Calculations on NaLaZr2O6 [Pmm2, orthorhombic] (pressurized to 6 GPa) with SevenNet-0 (machine-learned potential) yield a V/N of 14 Å³ per atom.
Calculations on Cd2STe [P3m1, trigonal] (+1% isotropic strain within the (0001) plane) with Stillinger-Weber (force field) yield an E_strained − E_unstrained of 1.692 meV/atom and an average in-plane normal stress (+ tensile, − compressive) of 0.932 GPa.
In experiments on SrHfO3 (cubic perovskite, Pm-3m), the band gap is 6.1 eV. With HSE06, we obtain for SrHfO3 (strontium hafnate) [R3m, rhombohedral] a computed VBM–CBM gap of 5.3 eV.
Calculations on KLiPdBr4 [Pmmm] with LDA yield a frequency of the lowest Γ-point optical mode (negative values denote imaginary frequencies) of 29.09 cm-1.
With r²SCAN+D3(BJ), we obtain for Au5HI4 [I4/mmm, tetragonal] a density of 7.895 g/cm³, an average nearest-neighbour interatomic distance of 2.293 Å, a cell parameter a of 12.11 Å, a lattice parameter c of 4.285 Å and an average distance from the I site to its 2 nearest neighbors of 2.692 Å.
Calculations on ThRh2 [P6_3/mmc, hexagonal] (pressurized to 4.5 GPa) with r2SCAN yield a density of states within about 0.2 eV of the Fermi energy of 0.243 states/eV per atom.
Calculations on Hg5ZnS5Se [P2, monoclinic] (fixed Cd5ZnS5Se cell) with PBEsol yield an average nearest-neighbour interatomic distance of 2.446 Å and an average distance from the Hg site to its 4 nearest neighbors of 2.550 Å.
Calculations on BaPbGe2O6 [P4/mmm, tetragonal] with SevenNet-0 (machine-learned potential) yield a V/N of 12 Å³ per atom.
Calculations on Ba2Hf2N3F3 [P-4m2, tetragonal] with HSE06@PBE yield a computed VBM–CBM gap of 3.6 eV.
As measured, unstrained MnFeCoNi (fcc, Fm-3m) has a saturation moment per atom of 0.19 μB (as-cast, not at 0 K). Calculations on MnFeCoNi [Pmm2] (+1.6% biaxial strain in the (001) plane, other dimensions held) with r²SCAN+rVV10 yield a magnetization M of 2.1 Bohr magnetons per atom.
As measured, FeF2 (amorphous) has a saturation moment per atom of 1.3 μB (film, approximate; saturated at high field, below 21 K, magnetization). Calculations on FeF2 [P42/mnm] with PBE+U yield a magnetization M of 0.0 Bohr magnetons per atom.
Calculations on Ga6AlSb7 [Imm2, orthorhombic] with LDA yield a V/N of 28 Å³ per atom.
With r2SCAN, we obtain for Li4OS [P-43m, cubic] (remark: doubtful; without LO-TO splitting) a maximum zone-center phonon frequency (no LO-TO splitting) of 706 cm-1.
Calculations on InGa3O6 [Cm, monoclinic] with PET-OMat-S (machine-learned potential) yield a V/N of 12 Å³ per atom.
With HSE06, we obtain for NbSTe [P-6m2, hexagonal] a computed VBM–CBM gap of 0.0 eV.
Calculations on Pb2SnZrS2O4 [I4/m, tetragonal] with LDA yield a computed VBM–CBM gap of 1.0 eV.
Calculations on Pt3NiSi4 [R3, rhombohedral] with LDA (remark: doubtful: it includes the strain energy of another functional's geometry) yield a ΔEf of -0.4 eV atom⁻¹.
In experiments on ZrVF6 (Fm-3m), a = 8.121 Å (diffraction). Calculations on ZrVF6 [Fm-3m, cubic] with r2SCAN yield a cell parameter a of 8.147 Å, a density of 3.147 g/cm³ and an average nearest-neighbour interatomic distance of 2.023 Å.
Calculations on GaAlNP [P3m1, trigonal] (uniaxially strained by +3% along [0001], zero transverse strain) with B3LYP yield a computed VBM–CBM gap of 0.0 eV.
Calculations on TaNb3P4 [C2, monoclinic] ([100] axis strained uniaxially by -0.5%) with rev-vdW-DF2 yield a computed VBM–CBM gap of 0.0 eV.
Calculations on GaAl2N3 [Cm] with PBE yield a shortest Ga–neighbor distance in the first coordination shell of 1.957 Å and a d_max from Ga to its first coordination shell of 1.980 Å.
With PBEsol, we obtain for Cd3SSeTe [P3m1] (-3% biaxial strain in the (11-20) plane, other dimensions held) (remark: doubtful: the gap is so narrow that the bands may be crossed or inverted) a computed minimum direct band gap of 0.042 eV.
With PET-OMat-S (machine-learned potential), we obtain for SrFeO2 [P4/mmm, tetragonal] (+0.8% isotropic strain within the (001) plane) an E_strained − E_unstrained of 1.695 meV/atom and an average in-plane normal stress (+ tensile, − compressive) of 2.337 GPa.
Calculations on SrSnS3 [R3m, rhombohedral] with rev-vdW-DF2 yield an average electron effective mass of 0.25 m_e.